We ran GFN1-xTB (tight binding) on Pb5Se3Te2 in C2/m and found that its mean atomic volume is 27.5 Å^3/atom.
When ZrTiO4 in R-3m is calculated with DFT (PBEsol), the mean atomic volume is 10.0 Å^3/atom.
When Hg2Zn2SeTe3 in Pm is calculated with Stillinger-Weber (force field), the mean atomic volume is 29.4 Å^3/atom.
When GeHf3O8 in P312 is calculated with r2SCAN meta-GGA, the mean atomic volume is 26.7 Å^3/atom.
We ran DFT (PBEsol) on TaVRu2 in P4/mmm (biaxially strained by -2.25% in the (001) plane) and found that its mean atomic volume is 14.1 Å^3/atom.
When wurtzite ZnSe in P63mc is calculated with rSCAN, the mean atomic volume is 22.8 Å^3/atom. When it is measured, the volume is 22.39 Å³/atom (diffraction).
When tetragonal SrHfO3 is calculated with optB88-vdW, the mean atomic volume is 13.7 Å^3/atom.
We ran DFT (PBE) on TaWCSi in R3m (biaxially strained by -2% in the (0001) plane) and found that its mean atomic volume is 13.5 Å^3/atom.
When SiGe in P3m1 (+2.4% uniaxial strain along [11-20]) is calculated with DFT (PBE), the mean atomic volume is 22.4 Å^3/atom.
When MnNiAgAl in P4mm is calculated with DFT (PBE), the mean atomic volume is 13.9 Å^3/atom.
We ran vdW-DF-C09 on Sr2TiSnO6 in I4/m (uniaxial strain ∥ [110]: +2%) and found that its mean atomic volume is 12.7 Å^3/atom.
We ran DFT (PBEsol) on GeTaNbO6 in P42nm and found that its mean atomic volume is 12.2 Å^3/atom.
When YIn2GaO6 in R3 is calculated with revTPSS, the mean atomic volume is 12.5 Å^3/atom.
We ran PW91 on AgCu2Sn in F-43m (under 16 GPa) and found that its mean atomic volume is 14.6 Å^3/atom.
When Ge3Si in P-3m1 (+0.8% uniaxial strain along [0001]) is calculated with PET-OMAD-S (machine-learned potential), the mean atomic volume is 22.1 Å^3/atom.
We ran DFT (PBEsol) on TiNb7N8 in P2/m and found that its mean atomic volume is 10.4 Å^3/atom.
We ran PET-OMAD-S (machine-learned potential) on K2SnGeCl6 in Pm (biaxially strained by +1.5% in the (100) plane) and found that its mean atomic volume is 30.0 Å^3/atom.
We ran PET-OMat-S (machine-learned potential) on BaSrZr2O6 in Amm2 (biaxially strained by +3% in the (010) plane) and found that its mean atomic volume is 15.5 Å^3/atom.
When Pb2SnTiO6 in P4mm is calculated with DFT (PBE), the mean atomic volume is 13.8 Å^3/atom.
When KBa6Sc in P-6m2 is calculated with DFT (PBE), the mean atomic volume is 56.4 Å^3/atom.
We ran r2SCAN meta-GGA on SrCaAsI in Pmm2 (+1% biaxial strain in the (001) plane) and found that its mean atomic volume is 44.8 Å^3/atom.
We ran DFT (PBE) on ScAlIn2N4 in P2/m and found that its mean atomic volume is 11.5 Å^3/atom.
We ran DFT-LDA on Ca3Ga2O5Cl2 in I4/mmm and found that its mean atomic volume is 13.4 Å^3/atom.
We ran rev-vdW-DF2 on LiZnSb in P4/nmm (biaxially strained by +0.5% in the (100) plane) and found that its mean atomic volume is 21.5 Å^3/atom.